Calculated properties

MS2 run on ordered Mg2Hf0.5Ti0.5O4 [P2221] finished: formation energy per atom = -3.15 eV per atom
DFT-r2SCAN run on zincblende ScN finished: V/N = 14.6 Å^3/atom; vs measured: ScN (Fm-3m): volume 10.94 Å³/atom (diffraction)
DFT-PBE run on Ti3Pt3GeSi2 [P-6], +3.38% shear strain between [1-100] and [0001] finished: mean NN distance = 2.510 Å, smallest first-neighbour distance of germanium = 2.506 Å, maximum distance from Ge to its first-shell neighbors = 2.787 Å
DFT (LDA) run on InBAl2P4 [Pm], on the lattice of InBAl2As4 (remark: without LO-TO splitting) finished: highest-frequency Γ mode without LO–TO splitting = 568 cm-1